Simulation summary

1. AlGa2Ge [P4/mmm]: r2SCAN (remark: doubtful) mean Fermi velocity ⟨v_F⟩ 12.26 10⁵ m/s
2. Hf3Te2 [I4/mmm], +4.5% uniaxial strain along [100]: r²SCAN+D3(BJ) volume per atom 25.1 Å3/atom
3. Sr6Bi3I2Br [C2/m]: PET-OMat-S (machine-learned potential) volume per atom 41.2 Å3/atom
4. BaRh3Ge2 [P6/mmm]: LDA (remark: doubtful: it includes the strain energy of another functional's geometry) formation enthalpy -0.69 eV atom⁻¹
5. B4P2AsSb [P-4m2]: GFN1-xTB (tight binding) (remark: without LO-TO splitting) highest-frequency Γ mode without LO–TO splitting 750 cm⁻¹
6. diyttrium carbide electride: MS-B86bl volume per atom 23.4 Å3/atom; vs experimental value: volume 22.71 Å³/atom (diffraction)
7. Ca2Cu4Te3Se [Cm], at 3 GPa: HSE06 unit cell dimension a 15.90 Å, lattice parameter b 4.255 Å, cell length c 7.368 Å, density 5.999 g/cm^3, average nearest-neighbor distance 2.618 Å, d_min(Cu–first shell) 2.470 Å
8. CuSbN2 [I-42d]: PBEsol K_0 143 GPa
9. Li4CuPBrCl [Imm2]: r2SCAN hole eff. mass (directional harmonic avg.) 0.848 mₑ
10. WZ aluminum arsenide, at 3 GPa: MS2 volume per atom 22.2 Å3/atom; vs experimental value: AlAs (F-43m) at ambient pressure: volume 22.67 Å³/atom (diffraction)
11. LaHgSi [P63/mmc]: LDA computed energy band gap 0.00 eV
12. LiNbO3-type ZnGeO3 [R3c], +1% uniaxial strain along [11-20]: PET-OMAD-S (machine-learned potential) E(ε) − E(0) 0.906 meV atom⁻¹, tension-positive uniaxial stress 2.993 GPa
13. Mg4Zn4S5Se3 [P3m1]: PET-MAD-S 1.6 (machine-learned potential) C44 18.79 GPa, Voigt-Reuss-Hill Poisson ratio ν_VRH 0.324, longitudinal sound speed in the polycrystalline material 5.110 km/s, polycrystalline transverse sound velocity 2.610 km/s, θ_D^el 309.1 K
14. B4P2NSb [P-4m2]: TPSS average DOS within approximately ±0.2 eV of the Fermi level 0.079 states/eV per atom
15. Ag2InBSe4 [I-4]: HSE06 formation enthalpy -0.35 eV atom⁻¹
16. K2LiSb [F-43m]: MACE-MPA-0 (machine-learned potential) volume per atom 29.5 Å3/atom